Computed values

B7AlN4P4 (P3m1, No. 156) by DFT (PBEsol) → density of states within about 0.4 eV of the Fermi energy 0.037 states/eV per atom, shear modulus (VRH average) 136.9 GPa, E_VRH 335.1 GPa, elastic stiffness coefficient c11 362.6 GPa, elastic stiffness coefficient c12 126.6 GPa, elastic stiffness coefficient c13 71.11 GPa
Zr3Nb2WN6 (P3m1, No. 156) by r²SCAN+SOC → density of states within about 0.4 eV of the Fermi energy 0.339 states/eV per atom
AlAu (P-6m2, No. 187), 1 + 1 superlattice by MS2 → density of states within about 0.4 eV of the Fermi energy 0.324 states/eV per atom
Al3GaN2PAs (Cm, No. 8) by HSE06 hybrid DFT → density of states within about 0.4 eV of the Fermi energy 0.095 states/eV per atom, ΔE_mix vs. I-42m Ga4N2PAs and I-42m Al4N2PAs -5.223 meV/atom
Ca4LaY3Zn4 (Cm, No. 8) by DFT (PBEsol) (remark: doubtful: it relaxed to a cell whose proportions differ from the given one's by over 8%) → density of states within about 0.4 eV of the Fermi energy 0.955 states/eV per atom, shear modulus (VRH average) 22.56 GPa, E_VRH 55.85 GPa, frequency of the highest optical mode at Γ in the computed cell 194.8 cm^-1, ΔE_mix vs. I4mm CaLaZn and I4mm CaYZn 5.725 meV/atom, Poisson's ratio (Voigt–Reuss–Hill average) 0.238
NiPt2Au9 (C2/m, No. 12) by DFT (PBEsol) → density of states within about 0.4 eV of the Fermi energy 0.533 states/eV per atom
Re9CN2 (P-62m, No. 189) by r²SCAN+rVV10 → density of states within about 0.4 eV of the Fermi energy 0.423 states/eV per atom
TaNb5S6 (P-31m, No. 162) by r2SCAN meta-GGA → density of states within about 0.4 eV of the Fermi energy 0.593 states/eV per atom
W3Ta8Mo (Immm), at 4 GPa by DFT (PBEsol) → density of states within about 0.4 eV of the Fermi energy 0.920 states/eV per atom
Ti2MnFePt4 (Cmmm, No. 65) by r2SCAN meta-GGA → density of states within about 0.4 eV of the Fermi energy 0.621 states/eV per atom, spin polarisation of the electronic states near the Fermi level -39.83 %, frequency of the highest optical mode at Γ in the computed cell 289.7 cm^-1, maximum spin magnetic moment on a single atom 3.934 Bohr magnetons, ΔE_mix vs. I4/mmm TiFePt2 and I4/mmm TiMnPt2 5.794 meV/atom
TiAuIn2 (P4/mmm, No. 123) by WC → density of states within about 0.4 eV of the Fermi energy 0.563 states/eV per atom
PtPd2Ga (Fmmm, No. 69) by HISS → density of states within about 0.4 eV of the Fermi energy 0.313 states/eV per atom
NbFeNiGa (I-4m2) by DFT (PBEsol) → density of states within about 0.4 eV of the Fermi energy 0.708 states/eV per atom, spin polarisation of the electronic states near the Fermi level 1.83 %, maximum spin magnetic moment on a single atom 1.113 Bohr magnetons
BaNiRuGe2 (F222, No. 22) by vdW-DF3-opt1 → density of states within about 0.4 eV of the Fermi energy 0.395 states/eV per atom
Ti4O (Pm-3m, No. 221) by r2SCAN meta-GGA → density of states within about 0.4 eV of the Fermi energy 0.777 states/eV per atom
Mg2InRu3Ir3Sn3 (Imm2, No. 44) by HSE06 hybrid DFT → density of states within about 0.4 eV of the Fermi energy 0.167 states/eV per atom, ΔE_mix vs. F-43m MgRuIrSn and F-43m InRuIrSn -37.45 meV/atom
Sc2TiNbO7 (Cm, No. 8) by TPSS (remark: doubtful: a missing or small moment may come from starting with too little spin, or none) → density of states within about 0.4 eV of the Fermi energy 0.337 states/eV per atom
Zn4Hf4Bi3Sb (I4mm) by r2SCAN meta-GGA → density of states within about 0.4 eV of the Fermi energy 0.393 states/eV per atom, frequency of the highest optical mode at Γ in the computed cell 178.5 cm^-1, ΔE_mix vs. P4/nmm ZnHfBi and P4/nmm ZnHfSb 4.580 meV/atom
Sc6In4AlGa (I4/mmm, No. 139) by vdW-DF-cx → density of states within about 0.4 eV of the Fermi energy 0.835 states/eV per atom
SrCa3Pt4Ga2 (C2, No. 5) by r2SCAN meta-GGA → density of states within about 0.4 eV of the Fermi energy 0.404 states/eV per atom, frequency of the highest optical mode at Γ in the computed cell 226.1 cm^-1, ΔE_mix vs. Immm Ca2Pt2Ga and Immm Sr2Pt2Ga 8.652 meV/atom
NiPt (C2/m) by HSE06 hybrid DFT → density of states within about 0.4 eV of the Fermi energy 0.292 states/eV per atom, spin polarisation of the electronic states near the Fermi level -8.30 %, maximum spin magnetic moment on a single atom 1.171 Bohr magnetons; vs experiment: Ni0.5Pt0.5 (alloy, Fm-3m): ordered moment 0.28 μB (for Ni, magnetic diffuse neutron scattering)
La2LuZr3Ga4 (C222, No. 21) by DFT-LDA → density of states within about 0.4 eV of the Fermi energy 1.092 states/eV per atom
Y3ZnHgIn (I4/mmm, No. 139) by DFT-LDA → density of states within about 0.4 eV of the Fermi energy 0.816 states/eV per atom
Zr4Hf4SiGe3 (I4mm, No. 107), on the lattice of Zr4Ti4SiGe3 by r2SCAN meta-GGA → density of states within about 0.4 eV of the Fermi energy 0.583 states/eV per atom
HfPd2Al (P63/mmc, No. 194) by HSE06 hybrid DFT → density of states within about 0.4 eV of the Fermi energy 0.386 states/eV per atom
W3Ta4Mo5 (Imm2) by rev-vdW-DF2 → density of states within about 0.4 eV of the Fermi energy 0.510 states/eV per atom
Zr4VWN6 (C2/m) by LDA+SOC (remark: not the ground state) → density of states within about 0.4 eV of the Fermi energy 0.470 states/eV per atom, maximum spin magnetic moment on a single atom 0.977 Bohr magnetons, magnitude of the largest atomic orbital magnetic moment 0.044 Bohr magnetons
TiVB4 (P6/mmm, No. 191), 1 + 1 superlattice by DFT (PBEsol) → density of states within about 0.4 eV of the Fermi energy 0.311 states/eV per atom, Drude plasma energy ħω_p averaged over directions 5.601 eV, ω_p (basal plane) 5.731 eV, Drude plasma energy ħω_p along the c axis 5.332 eV, direction-averaged ρλ 8.897 10⁻¹⁶ Ω m², ab-plane ρ × λ 8.346 10⁻¹⁶ Ω m²
TaZrVN3 (P3, No. 143) by vdW-DF-cx → density of states within about 0.4 eV of the Fermi energy 0.342 states/eV per atom
In4NSb2As (Cm, No. 8) by DFT (PBEsol) → density of states within about 0.4 eV of the Fermi energy 0.166 states/eV per atom, frequency of the highest optical mode at Γ in the computed cell 489.0 cm^-1
Cu3SeS (R3, No. 146) by AM05 → density of states within about 0.4 eV of the Fermi energy 0.706 states/eV per atom
Ba2MgCdAu4Zn4 (C2/m), on the lattice of Ba2MgInAu4Zn4 by HSE06 hybrid DFT → density of states within about 0.4 eV of the Fermi energy 0.390 states/eV per atom